## Na2TaAsO6 in R-3
MACE-MPA-0 (machine-learned potential) results
remark: without LO-TO splitting
highest optical phonon frequency at Γ: 849 cm⁻¹

## tausonite (SrTiO3)
SCAN results
remark: without LO-TO splitting
highest optical phonon frequency at Γ: 548 cm⁻¹
experiment: highest zone-centre phonon 546 cm⁻¹ (cubic perovskite, earlier experimental reports)